First-principles data

Formula	Symmetry	Case	Functional	Remark	V/N [A^3/atom]	lab value
monoclinic Ti₂Pd₃	C2/m, no. 12	-	hybrid DFT (HSE06)	doubtful: it relaxed to a cell whose proportions differ from the given one's by over 8%	15.2	Ti2Pd3 (Cmcm): volume 15.33 Å³/atom (diffraction)
Na2CaGeCl6	R3	at 2 GPa	DFT (PBEsol)	-	23.8	-
orthorhombic NbAsS	Immm, no. 71	-1.5% uniaxial strain parallel to [001]	DFT (PBEsol)	-	16.9	-
monoclinic RbScZnBr₄Cl₂	C2, no. 5	-	hybrid DFT (HSE06)	-	33.3	-